DFT results

compound  symmetry  case  theory  remark  V/N [Å3/atom]  measured
tetragonal AuPb3Pd12  P4/mmm  -  DFT-r2SCAN  -  17  -
cubic F6GeNaTl  F-43m  -  r2SCAN+rVV10  -  15  -
cubic cerium nitride (CeN)  Fm-3m  +1% biaxial strain in the (111) plane  DFT-r2SCAN  -  16  unstrained CeN (Fm-3m): volume = 15.73 Å³/atom (diffraction)
cubic SnTi3  Pm-3m  +2.4% biaxial strain in the (110) plane  DFT-r2SCAN  -  19  -
monoclinic TaTiW4  C2/m  -  DFT-r2SCAN  -  16  -
tetragonal Al2BaO6Ti  P4/mmm  -  SevenNet-0 (machine-learned potential)  -  11  -
tetragonal GaP2Pt10Ti  I4/mmm  -  DFT-PBEsol  -  15  -
trigonal Bi2HfP2Ti3  P3m1  -  r2SCAN+rVV10  -  19  -
C10Cl8  P21/c  -  PET-MAD-S 1.6+D3(BJ) (machine-learned potential)  -  18  volume = 17.53 Å³/atom (100 K, diffraction)
trigonal BiMn2Rh3  P-3m1  -  vdW-DF-C09  -  15  -
rhombohedral Ag2FeO6Se2  R-3m  -  DFT-r2SCAN  not the ground state  13  -
GaBAs2  R3m  -  DFT-PBEsol  -  18  -
monoclinic AsISe  C2/m  -  rVV10  -  31  AsISe (P21/c): volume = 30.09 Å³/atom (diffraction)
tetragonal AgGa5In  P4/mmm  -  HSEsol+SOC  -  19  -
Ga2AlB2As5  R3m  R3m order with 20% unlike pairs  SevenNet-0 (machine-learned potential)  -  19  -
NaLaZr2O6  R3  -  DFT-PBEsol  -  13  -
trigonal Mg2PbSe2SnTe2  P3m1  -3% biaxial strain in the (0001) plane  DFT-PBEsol  -  30  -
rhombohedral neptunyl fluoride (NpO2F2)  R-3m  -  r2SCAN+D3(BJ)  -  15  -
triclinic Cr10MnW  P-1  -  DFT-HSE06  -  12  -
rhombohedral C3LuNY7  R3m  -  PET-OMat-S (machine-learned potential)  -  22  -
monoclinic Ge5SeSnTe5  Cm  +1.5% uniaxial strain along [001]  PET-OMat-S (machine-learned potential)  -  29  -
Be8ZrTa3  Fmmm  -  SCAN+rVV10  -  12  -
L12 Cu3Pd  Pm-3m  -0.75% uniaxial strain along [110]  DFT-r2SCAN  -  12  unstrained Cu3Pd (Pm-3m): volume = 12.56 Å³/atom (diffraction)
cubic Fe4PdPt  F-43m  +2% uniaxial strain along [001]  r2SCAN+rVV10  -  13  -